{"compound": "IrCuIn4", "space_group": "Fmmm", "system": "Ag substituting for Cu (AgCu), 1 in 4", "method": "GGA-PBEsol", "lattice constant a [Å]": 9.301, "lattice constant b [Å]": 9.312, "lattice constant c [Å]": 11.04, "mean distance from the doped site to its 10 nearest neighbours [Å]": 2.879, "change in volume per atom [%]": 1.417}
{"compound": "CdGePAs", "space_group": "Cc", "system": "Ag substituting for Cd, 25% Ag", "method": "r²SCAN", "lattice constant a [Å]": 8.315, "lattice constant b [Å]": 8.290, "lattice constant c [Å]": 6.805, "mean distance from the doped site to its 4 nearest neighbours [Å]": 2.524, "change in volume per atom [%]": -1.407}
{"compound": "CoAlCl6", "system": "Rh substituting for Co (RhCo) in a sheet, 1 in 4", "method": "r²SCAN", "lattice constant a [Å]": 5.891, "height between the outermost atoms [Å]": 2.660, "mean distance from the doped site to its 6 nearest neighbours [Å]": 2.343, "change in area per atom [%]": 0.983}
{"compound": "fluorite-type NpH2", "method": "GGA-PBEsol", "remark": "not the ground state", "lattice constant a [Å]": 5.145, "density [g/cm³]": 11.66, "mean distance to the nearest neighbour [Å]": 2.228, "mean distance from Np to its 8 nearest neighbours [Å]": 2.228, "observed": "a = 5.343 Å (fluorite), density = 10.41 g/cm³ (fluorite)"}
{"compound": "InBiO4", "space_group": "P2/c", "system": "F substituting for O (FO) (next to 2 Bi and 1 In), 1 in 16", "method": "r²SCAN", "lattice constant a [Å]": 4.974, "lattice constant b [Å]": 5.912, "lattice constant c [Å]": 5.446, "mean distance from the doped site to its 3 nearest neighbours [Å]": 2.302, "change in volume per atom [%]": 2.195}
{"compound": "PuIr2Si2", "space_group": "P4/nmm", "system": "Ga substituting for Si (GaSi) (4-fold site), 12.5% Ga", "method": "GGA-PBEsol", "remark": "not the ground state", "lattice constant a [Å]": 4.086, "lattice constant c [Å]": 9.932, "mean distance from the doped site to its 4 nearest neighbours [Å]": 2.483, "change in volume per atom [%]": 0.800}
{"compound": "Sr4FeSbO8", "space_group": "Cmmm", "system": "As substituting for O (AsO) (next to 1 Fe), 1 in 16", "method": "r²SCAN", "remark": "not the ground state", "lattice constant a [Å]": 5.645, "lattice constant b [Å]": 12.96, "lattice constant c [Å]": 5.654, "mean distance from the doped site to its nearest neighbour [Å]": 2.323, "change in volume per atom [%]": 4.723}
{"compound": "MgZn3W4O16", "space_group": "P2", "method": "HSE", "lattice constant a [Å]": 6.755, "lattice constant b [Å]": 5.730, "lattice constant c [Å]": 6.837}
{"compound": "IrAl5", "space_group": "I4/mcm", "method": "r²SCAN", "lattice constant a [Å]": 6.420, "lattice constant c [Å]": 9.660}
{"compound": "ScHfPt4Al2", "space_group": "P-6m2", "system": "Zr substituting for Hf (ZrHf), 1 in 4", "method": "r²SCAN", "lattice constant a [Å]": 4.242, "lattice constant c [Å]": 8.714, "mean distance from the doped site to its 8 nearest neighbours [Å]": 2.854, "change in volume per atom [%]": 0.219}
{"compound": "Be2Ge2P3As", "space_group": "C2", "system": "B substituting for Be (BBe), 1 in 8", "method": "r²SCAN", "lattice constant a [Å]": 11.60, "lattice constant b [Å]": 5.239, "lattice constant c [Å]": 5.242, "mean distance from the doped site to its 4 nearest neighbours [Å]": 2.039, "change in volume per atom [%]": -1.583}
{"compound": "YCu2Si2", "space_group": "Fmmm", "method": "r²SCAN", "lattice constant a [Å]": 5.602, "lattice constant b [Å]": 5.607, "lattice constant c [Å]": 9.918, "density [g/cm³]": 5.803, "mean distance to the nearest neighbour [Å]": 2.497, "mean distance from Y to its 16 nearest neighbours [Å]": 3.106}
{"compound": "Y3GeTe2", "space_group": "C2/m", "method": "r²SCAN", "lattice constant a [Å]": 7.435, "lattice constant b [Å]": 12.87, "lattice constant c [Å]": 7.514}
{"compound": "Zr5TiZn6", "space_group": "Cmmm", "method": "r²SCAN", "lattice constant a [Å]": 4.650, "lattice constant b [Å]": 13.95, "lattice constant c [Å]": 6.601}
{"compound": "Cr23C6", "space_group": "Fm-3m", "system": "Fe substituting for Cr (12-fold site), 1 in 23", "method": "r²SCAN", "lattice constant a [Å]": 10.47, "mean distance from the doped site to its 12 nearest neighbours [Å]": 2.471, "change in volume per atom [%]": -0.380}
{"compound": "LaBi2O4I", "space_group": "P4/mmm", "method": "r²SCAN", "lattice constant a [Å]": 4.008, "lattice constant c [Å]": 9.790, "observed": "a = 4.001, c = 9.656 Å (diffraction)"}
{"compound": "SrIrSi", "space_group": "P4/nmm", "method": "r²SCAN", "lattice constant a [Å]": 4.102, "lattice constant c [Å]": 8.786, "density [g/cm³]": 6.919, "mean distance to the nearest neighbour [Å]": 2.676, "mean distance from Ir to its 4 nearest neighbours [Å]": 2.393}
{"compound": "Ag12Zn3Al", "space_group": "P4/mmm", "method": "r²SCAN", "lattice constant a [Å]": 4.069, "lattice constant c [Å]": 15.97}
{"compound": "CaAg2Se2", "space_group": "P-3m1", "method": "r²SCAN", "lattice constant a [Å]": 4.336, "lattice constant c [Å]": 7.122}
{"compound": "Cu5O8", "space_group": "F-43m", "method": "GGA-PBEsol", "lattice constant a [Å]": 8.159, "density [g/cm³]": 5.451, "mean distance to the nearest neighbour [Å]": 1.918, "mean distance from Cu to its 4 nearest neighbours [Å]": 1.929}
{"compound": "Pb4CdSe2Te3", "space_group": "Cm", "method": "HSE", "lattice constant a [Å]": 7.704, "lattice constant b [Å]": 4.447, "lattice constant c [Å]": 18.29}
{"compound": "Y2RuIr3Si4", "space_group": "P-4m2", "method": "r²SCAN", "lattice constant a [Å]": 4.158, "lattice constant c [Å]": 9.595}
{"compound": "ZrGe2N4", "space_group": "Cc", "system": "Sn substituting for Zr (SnZr), 1 in 4", "method": "HSE", "lattice constant a [Å]": 6.484, "lattice constant b [Å]": 9.937, "lattice constant c [Å]": 5.884, "mean distance from the doped site to its 6 nearest neighbours [Å]": 2.263, "change in volume per atom [%]": 0.607}
{"compound": "CaGeO3 perovskite", "space_group": "Pnma", "system": "Sc substituting for Ca (ScCa), 1 in 8", "method": "r²SCAN", "lattice constant a [Å]": 5.341, "lattice constant b [Å]": 7.463, "lattice constant c [Å]": 5.255, "mean distance from the doped site to its 8 nearest neighbours [Å]": 2.319, "change in volume per atom [%]": 1.143}